Computed values

compound & space group & case & method & remark & result & expt. \\
\hline
stibioclaudetite (SbAsO$_{3}$) & P2$_{1}$/c, No. 14 & - & r2SCAN+D4 & - & lowest optical vibration at Γ 36 cm⁻¹; highest vibration at Γ, with the longitudinal shift 814 cm⁻¹; least principal static permittivity 7.12 & - \\
Li$_{2}$LaIn & F$\bar{4}$3m, No. 216 & - & DFT (r2SCAN) & - & calculated band gap 0.00 eV & - \\
LiSrBiSe3 & Imm2 & - & r2SCAN+rVV10 & without LO-TO splitting & top optical phonon 211 cm-1 & - \\
Li$_{2}$PO$_{2}$N & Cmc2$_{1}$, No. 36 & - & r2SCAN+rVV10 & - & hydrostatic piezoelectric coefficient 0.4 pC/N; least principal strain coefficient in a field along the polar axis -3.3 pC/N; largest piezoelectric shear coefficient 6.9 pC/N; largest coupling of a shear thickness vibration 5.6 % & - \\
LiHgB$_{3}$O$_{6}$ & C2/m, No. 12 & - & hybrid DFT (HSE06) & - & calculated band gap 4.67 eV & - \\
α-MoTe$_{2}$ & - & - & an independent-particle absorption spectrum (r2SCAN+D4, shifted to HSE06's gap) & by direct transitions alone, 0.18 eV above the indirect gap & photon energy at which absorption reaches 1 per μm 1.40 eV & - \\
LiMgPdAl & F$\bar{4}$3m, No. 216 & - & phonons alone in PBEsol, at 300 K & - & mean free path of electrons at 300 K 16.8 nm & - \\
Li$_{2}$Sb & Cmcm, No. 63 & - & r2SCAN+rVV10 & - & net moment 0.00 μB/atom & - \\
Tm$_{2}$PS$_{2}$F & P2$_{1}$/m, No. 11 & temperature: 300 & Boltzmann equation in PET-OMat, on a structure that the potential relaxed and DFT didn't & - & mean lattice thermal conductivity at 300 K by the Boltzmann equation in a learned potential 3.71 W/(m K); lattice thermal conductivity in its best direction at 300 K by the Boltzmann equation in a learned potential 4.42 W/(m K); lattice thermal conductivity in its worst direction at 300 K by the Boltzmann equation in a learned potential 2.45 W/(m K); ratio of the best direction's lattice thermal conductivity to the worst's at 300 K by the Boltzmann equation in a learned potential 1.80; mean lattice thermal conductivity with one isotope of each element at 300 K by the Boltzmann equation in a learned potential 3.72 W/(m K); mean width of the phonons, as a share of their frequency, at 300 K by the Boltzmann equation in a learned potential 2.3 % & - \\
Sc$_{3}$AlO & Pm$\bar{3}$m, No. 221 & - & r2SCAN+rVV10 & - & density 3.56 g/cm³; energy above competing phases -43 meV/atom; cohesive energy 5.44 eV/atom; states at Fermi level 0.63 per eV per atom & - \\
Ca$_{4}$N$_{2}$S & Fd$\bar{3}$m, No. 227 & - & DFT (r2SCAN) & - & net moment 0.00 μB/atom & - \\
LiYCu$_{2}$O$_{4}$ & P4/mmm, No. 123 & - & DFT (r2SCAN) & - & volume 10.9 Å³/atom & - \\
Ba$_{2}$Ca(BO$_{3}$)$_{2}$ & R$\bar{3}$m, No. 166 & - & DFT (r2SCAN) & - & volume 13.8 Å³/atom & Ba2Ca(BO3)2 (C2/m): volume 13.76 Å³/atom (diffraction) \\
Li$_{2}$PdSi$_{2}$ & I4$_{1}$/amd, No. 141 & - & DFT (r2SCAN) & - & logarithmic mean energy of the phonons that couple in r2SCAN 21.5 meV; London penetration depth without defects in r2SCAN 41 nm; coherence length without defects in r2SCAN 813 nm; spread of the superconducting gap over the Fermi surface in r2SCAN 47 %; product of λ and the phonons' mean square energy in r2SCAN 348 meV² & - \\
B$_{2}$TeO$_{6}$ & P2$_{1}$/c, No. 14 & - & hybrid DFT (HSE06) & - & calculated least direct gap 5.52 eV & - \\
CaAlSiH & P4/nmm, No. 129 & - & DFT (r2SCAN) & - & density 2.35 g/cm³; energy above competing phases 11 meV/atom; cohesive energy 3.63 eV/atom; states at Fermi level 0.04 per eV per atom & - \\